Simulation summary

HfGeSi2O8 (space group Pmm2), 2 + 2 superlattice by HSE06@PBE -> theoretical band gap 4.72 eV
AgSn (space group R-3m, rhombohedral) by DFT-PBEsol -> theoretical band gap 0.00 eV
ordered Al0.5In0.5GaNAs (space group Pmm2, orthorhombic), 1 + 1 superlattice by SCAN -> theoretical band gap 0.00 eV
AlGaInN2Sb (space group Cm, monoclinic), 1 + 1 superlattice by PW91 -> theoretical band gap 0.00 eV
PTe2Ti2, isolated sheet by LDA (VWN) -> theoretical band gap 0.00 eV
BeCSSi, isolated sheet by HSE06@PBE -> theoretical band gap 1.27 eV
BaSrTi2O6 (space group P4/mmm), 1 + 1 superlattice by GW (G₀W₀@PBE) -> theoretical band gap 3.16 eV [lab value: Ba0.5Sr0.5TiO3 (alloy, Pm-3m): optical gap = 3.05 eV (film, spin-coated at 5500 rpm on Si, annealed at 850 C, Tauc plot from reflectance)]
Cd2PCl, sheet, two layers, turned 180°, Cd over Cd by hybrid DFT (HSE06) -> theoretical band gap 0.27 eV
MoTe2 (molybdenum ditelluride), isolated sheet, two layers, parallel, Te over Te by HSE06@PBE (remark: doubtful: the step to a band edge, which was taken from another method's bands, may not hold here) -> theoretical band gap 1.43 eV
MoWB8 (space group Pmmn), 2 + 2 superlattice by DFT (r2SCAN) -> theoretical band gap 0.00 eV
ordered CaTe0.5Se0.5 (space group P4/mmm, tetragonal), 1 + 1 superlattice by GW (G₀W₀@PBEsol) -> theoretical band gap 2.98 eV
WS2 (tungsten disulfide) (space group P63/mmc, hexagonal) by GW (G₀W₀@PBE) -> theoretical band gap 1.36 eV [lab value: band gap = 1.4 eV (indirect, bulk)]
ordered Mg0.5Zn0.5S0.25Se0.5Te0.25 (space group P-421m, tetragonal), 2 + 2 superlattice by HSE06@PBE -> theoretical band gap 2.61 eV
AlN2Y (space group P3m1, trigonal) by RPBE -> theoretical band gap 1.90 eV
AgLiTi2 (space group P4mm, tetragonal) by r2SCAN+D3(BJ) -> theoretical band gap 0.00 eV
C4TaTiV2 (space group P2/m, monoclinic), 1 + 1 superlattice by DFT-PBEsol -> theoretical band gap 0.00 eV
ZrS2 (zirconium disulfide), isolated sheet, two layers, turned 180°, S over S by HSEsol -> theoretical band gap 1.68 eV
MoS2 (molybdenum disulfide), isolated sheet, two layers, parallel, S over a hollow by HSEsol -> theoretical band gap 1.78 eV
CCr2NNbRu (space group Pm, monoclinic), 2 + 2 superlattice by hybrid DFT (HSE06) -> theoretical band gap 0.00 eV
2H-SSeW (space group P63mc, hexagonal) by PBE+D3(BJ) -> theoretical band gap 0.81 eV [lab value: SSeW (P3m1): optical gap = 1.9 eV (film, 1 layer, 0 K, photoluminescence)]
InGaS2, sheet, two layers, parallel, S over In by HSE06@PBE -> theoretical band gap 2.17 eV
CuPt-ordered GaAs0.5Sb0.5 by DFT-PBE -> theoretical band gap 0.00 eV [lab value: GaAs0.5Sb0.5 (alloy, F-43m): band gap = 0.81 eV]
NbOS, sheet, two layers, turned 180°, O over a hollow by PBE+D3(BJ) -> theoretical band gap 0.00 eV
ordered Sn0.5Ge0.25Si0.25 (space group P-4m2, tetragonal) by LDA (VWN) -> theoretical band gap 0.00 eV
ScGaInN3 (space group Pm), 1 + 1 superlattice by HSEsol -> theoretical band gap 2.08 eV
CaCdCl2H2O2 (space group P3m1, trigonal), 3 + 3 superlattice by HSE06@PBE -> theoretical band gap 4.08 eV
BiNi2Sn (space group P-6m2, hexagonal), 1 + 1 superlattice by DFT (r2SCAN) -> theoretical band gap 0.00 eV
ordered In0.5GaAl0.5O3 (space group R3, rhombohedral) by GW (G₀W₀@PBE) -> theoretical band gap 4.75 eV
Cd2ZnHgS2Se2 (space group Pm), 1 + 1 superlattice by hybrid DFT (HSE06) -> theoretical band gap 1.13 eV
Hf3Ta3Ti2 (space group Pmma), 2 + 2 superlattice by DFT (LDA) -> theoretical band gap 0.00 eV
ordered In0.5Ga0.5Se0.5Te0.5, isolated sheet, two layers, turned 180°, Se over Te by HSE06@PBE -> theoretical band gap 0.70 eV
H2LaO4Y (space group Pm, monoclinic), 1 + 1 superlattice by HSE03 -> theoretical band gap 5.21 eV